According to DFT-r2SCAN, Nb4Si3P5 (P-42m) has a formation energy per atom of -0.7 eV per atom.
According to DFT-r2SCAN, KBa7V4O16TeI (Cm) has a mean atomic volume of 21 Å³/atom.
At the r2SCAN+rVV10 level, Rh8CdZn7Sb8 (R-3m) shows a shear elastic modulus of 47 GPa and a Young's modulus of 122 GPa.
According to DFT-r2SCAN, Sc5Se6 (C2/m) has a mean atomic volume of 22 Å³/atom.
According to DFT-r2SCAN, Li3NbO4 (P2/c) has a density of 3.97 g/cc and a cohesive energy of the solid of 5.44 eV per atom.
At the DFT-r2SCAN level, the (021) surface of Zr24OsW7N48 (Cm) shows a surface energy per unit area of 1.0 J m⁻².
At the DFT-HSE06 level, Y2BeS4 (Pnma) shows a calculated electronic band gap of 3.4 eV.
At the RPBE level, a (131) slab of Ta5B6 (Cmmm) shows a *CO adsorption energy ΔE from RPBE of -1.38 eV.
According to r2SCAN+rVV10, Zn2NiWRe2O14 (P-31c) has a net spin moment of 0.0 μB/atom.
According to DFT-r2SCAN, Gd17BiO27 (P3) has a shear elastic modulus of 53 GPa and a Young's modulus of 140 GPa.
According to DFT-r2SCAN, ZnAl2GeN4 (I-4) has a net spin moment of 0.0 μB/atom.
At the r2SCAN+rVV10 level, CsScHf3N5 (C2/m) shows a shear elastic modulus of 26 GPa and a Young's modulus of 67 GPa.
According to DFT-HSE06, Hg3ZnS4 (I-42m) has a net spin moment of 0.0 μB/atom.
At the DFT-r2SCAN level, TiB31CN31 (R3m) shows a density of 3.54 g/cc, an energy relative to competing phases of 166 meV/atom and a cohesive energy of the solid of 6.71 eV per atom.
According to DFT-r2SCAN, NaTcO3 (Pn-3) has a formation energy per atom of -1.7 eV per atom.
At the DFT-r2SCAN level, zinc-blende BeO shows a mean atomic volume of 7 Å³/atom. In the lab, BeO (P63mc) shows a volume of 6.90 Å³/atom (diffraction).
At the r2SCAN+rVV10 level, BeTh4Zr2Cl12 (P-1) shows a formation energy per atom of -2.0 eV per atom.
At the DFT-r2SCAN level, BaCu2O4 (Pnma) shows a bulk modulus K of 59 GPa.
According to r2SCAN+rVV10, a neutral Te vacancy in Sr2AgAsTe (P63/mmc) has a vacancy-induced Δμ_tot of 0.00 μB.
According to r2SCAN+U+rVV10, MnSc2O4 (Fd-3m) has a mean atomic volume of 12 Å³/atom.
At the DFT-r2SCAN level, K2LiYH6 (Fm-3m) shows a net spin moment of 0.0 μB/atom.
According to DFT-r2SCAN, Zr3Fe3SiP2 (P-62m) has a density of 6.64 g/cc, an energy relative to competing phases of -22 meV/atom, a cohesive energy of the solid of 5.67 eV per atom and a total density of states (TDOS) at E_F of 0.28 per eV per atom.
According to r2SCAN+U, La5Mo2O12 (C2) has a net spin moment of 0.0 μB/atom.
At the HSE06 with spin-orbit coupling level, Cs2PdS (Cmcm) shows a calculated electronic band gap of 1.2 eV.